{"compound": "tetragonal Y2AgCu", "space_group": "P4/mmm, tetragonal", "method": "GGA-PBEsol", "mean atomic volume [Å3/atom]": 21.6}
{"compound": "hexagonal CdS", "space_group": "P6_3mc, hexagonal", "method": "PET-OMAD-S (machine-learned potential)", "mean atomic volume [Å3/atom]": 24.7, "experiment": "CdS (F-43m): volume 24.81 Å³/atom (diffraction)"}
{"compound": "Hf3As4", "space_group": "I-43d", "method": "PET-OMAD-S (machine-learned potential)", "mean atomic volume [Å3/atom]": 18.6}
{"compound": "triclinic Mg2Hg4Se3S3", "space_group": "P1, triclinic", "method": "WC", "mean atomic volume [Å3/atom]": 26.4}
{"compound": "TiAu2Zn", "space_group": "P4/mmm", "method": "r²SCAN", "mean atomic volume [Å3/atom]": 16.2}
{"compound": "tetragonal ScAlN2", "space_group": "P-4m2, tetragonal", "method": "vdW-DF2", "mean atomic volume [Å3/atom]": 13.2}
{"compound": "orthorhombic Cu2SiS3", "space_group": "Cmc2_1, orthorhombic", "system": "-2% uniaxial deformation along [100]", "method": "r2SCAN+rVV10", "mean atomic volume [Å3/atom]": 17.1}
{"compound": "monoclinic InGaAlVAs4", "space_group": "Pm, monoclinic", "system": "+2.4% uniaxial deformation along [100]", "method": "SevenNet-0 (machine-learned potential)", "mean atomic volume [Å3/atom]": 25.2}
{"compound": "BaVZnF6", "space_group": "P312", "method": "MACE-MPA-0+D3(BJ) (machine-learned potential)", "mean atomic volume [Å3/atom]": 16.2}
{"compound": "orthorhombic Sr2Mg3O5", "space_group": "Immm, orthorhombic", "system": "+0.8% uniaxial deformation along [001]", "method": "GGA-PBEsol", "mean atomic volume [Å3/atom]": 12.9}
{"compound": "SrO2", "space_group": "Immm", "method": "PET-MAD-S 1.6 (machine-learned potential)", "mean atomic volume [Å3/atom]": 15.2, "experiment": "SrO2 (I4/mmm): volume 13.76 Å³/atom (diffraction)"}
{"compound": "tetragonal TaMo4", "space_group": "I4/m, tetragonal", "system": "+3.6% biaxial strain parallel to (001)", "method": "HSE", "mean atomic volume [Å3/atom]": 16.7}